Simulation summary

Y2CoGe4 (Amm2) by r2SCAN → formation energy per atom -0.7 eV atom⁻¹
V2IrSi (Ama2) by r2SCAN → formation energy per atom -0.6 eV atom⁻¹
CrWCl6 (P2/m) by r2SCAN+U → formation energy per atom -1.2 eV atom⁻¹
Sr2Bi2O3S2 (C2) by r2SCAN → formation energy per atom -1.8 eV atom⁻¹
TlAlTe2 (P2_1/c) by r2SCAN+rVV10 → formation energy per atom -0.5 eV atom⁻¹
Ni2SiO4 (Cmmm) by r2SCAN+U → formation energy per atom -2.0 eV atom⁻¹; vs experiment: Ni2SiO4 (Pnma): formation enthalpy = -335.85 kcal/mol (298 K)
V3Sb2 (C2/m), no spin by r2SCAN → formation energy per atom -0.2 eV atom⁻¹
CuFeF5 (P-1) by r2SCAN → formation energy per atom -2.2 eV atom⁻¹
Al(OH)3 (R-3c) by r2SCAN+rVV10 → formation energy per atom -1.8 eV atom⁻¹; vs experiment: Al2O3(H2O)3 (β-Al2O3·3H2O, P21/c): formation enthalpy = -609.4 kcal/mol (298 K)
CsAuHg (P4/nmm) by r2SCAN → formation energy per atom -0.3 eV atom⁻¹
LiSr2TcO6 (I4/m) by PBE → formation energy per atom -2.2 eV atom⁻¹
BiTeBr (P3m1) by optB86b-vdW → formation energy per atom -0.5 eV atom⁻¹; vs experiment: formation enthalpy = -127.2 kJ/mol (298 K, from decomposition vapour pressure data)
CaOs4B4 (P42/n), no spin by PBE → formation energy per atom -0.3 eV atom⁻¹
Pd4Se3S (P4_2/nmc) by r2SCAN → formation energy per atom -0.4 eV atom⁻¹
TiAs2S5 (C2/m), no spin by vdW-DF-cx → formation energy per atom -0.6 eV atom⁻¹
BaPbSiO3(SeO3) (P1) by r2SCAN → formation energy per atom -2.2 eV atom⁻¹